Simulation summary

Within DFT-LDA, TaNb3C4 in Pm-3m (remark: doubtful) is found to have a mean density of states in a window of roughly ±0.4 eV centred on E_F of 0.337 states/eV per atom. Within revPBE, GaInAsN in I2_12_12_1, No. 24 (remark: doubtful: it includes the strain energy of another functional's geometry) is found to have a mixing energy relative to InGaAs2 and InGaN2 in the P-4m2 structure of 131.7 meV atom⁻¹. Y2ScInN4 in Cm was studied in PET-MAD-S 1.6 (machine-learned potential) (remark: without LO-TO splitting), where its ω_max(Γ) equals 591 cm-1. CdCl2 in R-3m, No. 166 was studied in rVV10 (remark: doubtful), where its directional harmonic mean hole mass ⟨1/m_h*⟩⁻¹ equals 1.351 m₀. Within PET-OMat-S (machine-learned potential), rutile VO2 in P4_2/mnm, No. 136 (remark: doubtful: it relaxed to a cell whose proportions differ from the given one's by over 8%) is found to have a volume of 10.3 Å^3/atom. Measurements on it find a volume of 9.77 Å³/atom (diffraction). β-Si3N4 was studied in PBE0, where its calculated max. energy gap near E_F equals 6.485 eV and its calculated HOMO-LUMO gap equals 6.485 eV. In the lab, Si3N4 (amorphous) shows a band gap of 5.0 eV (stoichiometric). A 2D sheet of Ti2Te2P in R-3m, No. 166 (2-layer stack) was studied in LDA (VWN), where its calculated E_g equals 0.00 eV. In the lab, bulk Ti2Te2P (rhombohedral tetradymite type, R-3m) shows a band gap of 0 eV (metallic, no gap). In5P3Bi2 in I-4m2 was studied in TPSS (remark: doubtful), where its mean density of states in a window of roughly ±0.4 eV centred on E_F equals 0.079 states/eV per atom. Within GGA-PBEsol, the (110) surface of Pb2SSe in P4/mmm (9.0 Å film) is found to have an E_vac − E_VBM of 4.36 eV. Within GGA-PBEsol, L12 Pt3V is found to have a mean density of states in a window of roughly ±0.4 eV centred on E_F of 1.060 states/eV per atom, a spin polarization P close to the Fermi level of 67.88 % and a maximum spin magnetic moment on a single atom of 1.428 Bohr magnetons. Measurements on Pt3V (phase not stated) find an ordered moment of 1 μB (for V, 1.7 K, atomically ordered). Within SevenNet-0 (machine-learned potential), eta2-CuAl is found to have a volume of 14.0 Å^3/atom. In the lab, CuAl (C2/m) shows a volume of 14.03 Å³/atom (diffraction). A 2D sheet of PtTe in R-3m, No. 166 (3-layer stack) was studied in DFT-LDA, where its calculated E_g equals 0.00 eV. Experiment gives bulk PtTe (R-3m) a band gap of 0 eV (a metal, no gap).